## YbMn2Sb2 in P-3m1, -3% biaxial strain in the (0001) plane
SevenNet-l3i5 (machine-learned potential) results
E_strain: 5.052 meV/atom
avg. in-plane stress (+ = tension): -1.000 GPa

## scandium indium aluminum nitride ScInAlN3 in I4mm, #107, +2% uniaxial strain along [110]
DFT-LDA results
theoretical minimum vertical band gap: 0.858 eV

## titanium ruthenium telluride TiRuTe in F-43m, #216, +3% biaxial strain in the (111) plane
r2SCAN meta-GGA results
hole effective mass (harmonic mean over directions): 0.513 mₑ
E_strain: 22.85 meV/atom
avg. in-plane stress (+ = tension): 6.371 GPa

## Mn-Fe-Co-Pd compound MnFeCo3Pd3 in Pmmm, #47
DFT-LDA results
remark: doubtful
magnetization M: 1.24 μ_B/atom

## hafnium tungsten oxide HfWO5 in Pmn21, #31, -3.6% uniaxial strain along [100]
GGA-PBE results
longest W–neighbour distance in the first coordination sphere: 2.177 Å
mean lateral strain ε_lat: 1.112 %

## vacancy-ordered double perovskite Cs2TeCl6, -1% uniaxial strain along [110]
GGA-PBEsol results
minimum optical phonon frequency ω_min at the Γ point (imaginary modes negative): 42.90 cm⁻¹
mean electronic dielectric constant ε_∞: 3.406
static refractive index n(0) averaged over directions: 1.846

## Mo2SeS3, sheet, -1.6% uniaxial strain along a shortest lattice vector
GGA-PBE results
ionization energy: 5.62 eV

## niobium titanium oxide NbTi3O8 in P63mc, #186
r2SCAN meta-GGA results
ΔH_f: -3.14 eV atom⁻¹

## Ti4C3N in Pm-3m, #221, -1.5% uniaxial strain along [001]
PET-MAD-S 1.6 (machine-learned potential) results
remark: without LO-TO splitting
top zone-centre optical mode: 627 cm⁻¹

## HfTiSi2O8 in I-4, #82
SevenNet-0 (machine-learned potential) results
atomic volume: 9.5 Å3/atom

## AgCNS in P63mc
GGA-PBE results
atomic volume: 23.7 Å3/atom
expt.: AgCNS (C2/c): volume 18.00 Å³/atom (293 K, diffraction)

## strontium aluminum hafnium oxide SrAl2HfO6 in R32, #155, at 16 GPa
rVV10 results
remark: doubtful
hole effective mass (harmonic mean over directions): 1.083 mₑ